How well do first-principles methods describe orthorhombic Cu2MnGeS4?

### Highest zone-center phonon (calculated without LO-TO splitting)
| source | value | notes |
|---|---|---|
| r²SCAN | 383 cm⁻¹ | calculated |
| measured | 408 cm⁻¹ | Raman |

### Density
| source | value | notes |
|---|---|---|
| r2SCAN+rVV10 | 4.23 g/cm³ | calculated |
| GGA-PBE | 4.099 g/cm³ | calculated |
| HSE | 4.07 g/cm³ | calculated |
| r²SCAN | 4.18 g/cm³ | calculated |
| measured | 4.087 g/cm³ | orthorhombic, X-ray density |
| measured | 4.11 g/cm³ | orthorhombic, X-ray density |
| measured | 4.0999 g/cm³ | orthorhombic, X-ray density |

### Band gap
| source | value | notes |
|---|---|---|
| HSEsol | 1.77 eV | calculated |
| r2SCAN+rVV10 | 1.03 eV | calculated |
| RPBE | 0.43 eV | calculated |
| TASK | 1.05 eV | calculated |
| LDA | 0.20 eV | calculated |
| rSCAN | 0.75 eV | calculated |
| r²SCAN | 1.14 eV | calculated |
| GGA-PBE | 0.27 eV | calculated |
| HSE | 2.06 eV | calculated |
| measured | 1.9 eV | - |
| measured | 2.21 eV | orthorhombic wurtz-stannite, powder, diffuse reflectance UV-vis-NIR |

### Néel temperature
| source | value | notes |
|---|---|---|
| r²SCAN | 9.6 K | calculated |
| measured | 8.3 K | for Mn, of the Mn moments |